First-principles data

Crystal; Space group; System; Functional; Remark; Result; expt.
Al3GaSc2N6; Cm, no. 8; -; MACE-MPA-0 (machine-learned potential); -; ΔEf -1.28 eV/atom; -
PbMgLi2; P6_3/mmc, no. 194; -; MACE-MPA-0 (machine-learned potential); -; "elastic modulus C44 13.26 GPa; Poisson's ratio (Voigt–Reuss–Hill average) 0.238; speed of sound (longitudinal, polycrystalline) 3.444 km s⁻¹; aggregate shear-wave velocity VS 2.019 km s⁻¹; ΘD (elastic) 235.3 K"; -
D022 Ga3Nb; -; -; DFT-LDA; -; cell volume per atom 15.1 Å³/atom; volume = 15.65 Å³/atom (293 K, diffraction)
TiFe2PbO6; R3, no. 146; -; DFT (PBEsol); doubtful; calculated band-gap energy 0.69 eV; -
HgZnS2; P3m1; -; HSE06 hybrid DFT; -; calculated band-gap energy 1.52 eV; -
HfTiN; Cmmm; -; DFT (PBE); -; N(E) within ~0.2 eV of EF 0.469 states/eV per atom; -
Ru5Pt3Ag2; Cmmm; -; DFT (PBE); -; "a-axis length 3.875 Å; b 19.43 Å; c-axis lattice parameter 3.998 Å; density 14.41 g cm⁻³; mean nearest-neighbor separation 2.710 Å; minimum distance from Pt to its nearest neighbors 2.726 Å"; -
In3P2Sb; Imm2, no. 44; on the lattice of In3As2Sb; DFT (PBEsol); -; bulk modulus K 40 GPa; -
Cd5HgS2Se4; P3m1; +2.4% biaxial strain in the (0001) plane, other dimensions held; DFT (PBE); -; "strain-induced change in total energy 10.28 meV atom⁻¹; avg. in-plane stress (+ = tension) 2.291 GPa"; -
In5Cu6Ag; P3m1, no. 156; -; DFT (PBEsol); -; cell volume per atom 17.3 Å³/atom; -
PtRhMo2; Pmm2, no. 25; +0.8% biaxial strain in the (100) plane; DFT (PBEsol); -; "a-axis length 2.747 Å; b 4.457 Å; c-axis lattice parameter 4.819 Å; density 13.79 g cm⁻³; mean nearest-neighbor separation 2.738 Å; minimum distance from Mo to its nearest neighbors 2.736 Å"; -
InNbS4; R-3m; at 20 GPa; LAK; doubtful; N(E) within ~0.2 eV of EF 0.231 states/eV per atom; -